First-principles data

| Formula | Symmetry | Case | Functional | Remark | Result | experimental value |
|---|---|---|---|---|---|---|
| Cd8S5SeTe2 | P2/m | - | DFT-r2SCAN | - | volume 22.7 Å³/atom | - |
| Pd5AuCu8 | Amm2 | - | optB88-vdW | - | volume 13.6 Å³/atom | - |
| Mg6BiSbN | F-43m | under biaxial strain of +3% in the (001) plane | PET-OMat-S (machine-learned potential) | - | volume 20.7 Å³/atom | - |
| Ba4SiI4 | C2/m | - | DFT-r2SCAN | doubtful: it includes the strain energy of another functional's geometry | energy of formation -1.69 eV/atom | - |
| FeCo5Pd | R3m | [11-20] axis strained uniaxially by -0.8% | DFT-PBEsol | - | volume 11.2 Å³/atom | - |
| lead-tin yellow type I (Pb2SnO4) | I4/mmm | P = 12 GPa | DFT-PBEsol | - | volume 14.0 Å³/atom | - |
| K2GeClBr5 | I4mm | - | DFT-r2SCAN | doubtful | hole mass (harmonic mean over directions) 1.097 m_e | - |
| Ti6Fe7 | R-3m | - | DFT-r2SCAN | doubtful: it includes the strain energy of another functional's geometry | energy of formation -0.13 eV/atom | - |
| Mn3PO7 | R3m | - | DFT-PBEsol | - | calculated band gap 0.00 eV | - |
| YSc3Sb3Te | Immm | Immm order with 50% unlike pairs | PET-OMat-S (machine-learned potential) | - | bulk modulus 61 GPa | - |
| PdPtSn2S6 | Cm | - | rev-vdW-DF2 | - | energy of formation -0.42 eV/atom | - |
| zirconium monosulfide (ZrS) | P4/nmm | - | DFT-PBEsol | - | volume 17.3 Å³/atom | volume = 19.88 Å³/atom (diffraction) |
| FePd4In5 | P4/mmm | - | PBEsol+SOC | - | density of states within about 0.2 eV of the Fermi level 0.569 states/eV per atom; largest spin moment on one atom 1.961 μB; largest orbital moment on one atom, in size 0.096 μB | - |
| ZrPdHg2 | P4/mmm | - | DFT-r2SCAN | - | density of states within about 0.2 eV of the Fermi level 0.871 states/eV per atom | - |
| AuNi2InSb | P3m1 | - | DFT (LDA) | - | density of states within about 0.2 eV of the Fermi level 0.396 states/eV per atom | - |
| TeAsI | C2/m | - | HSE06+D3 | - | bulk modulus 16 GPa | - |